Li3TeSe3Cl (R3m, rhombohedral) by r2SCAN+rVV10 -> calculated Eg 1.95 eV
Ti2CrO6(0001) surface (P-31m, trigonal) by r2SCAN+U+rVV10 -> specific surface energy 0.85 J/m^2
BiSc4S2 (Pnma, orthorhombic) by r2SCAN+rVV10 (remark: the magnetic order is undecided) -> net magnetization 0.07 Bohr magnetons per atom
ZnSrO2 (Pnma, orthorhombic) by G0W0 with spin-orbit coupling -> calculated Eg 4.47 eV; vs experimental value: ZnSrO2 (Pnma): band gap 3.95 eV (nanostructure, optical absorption edge)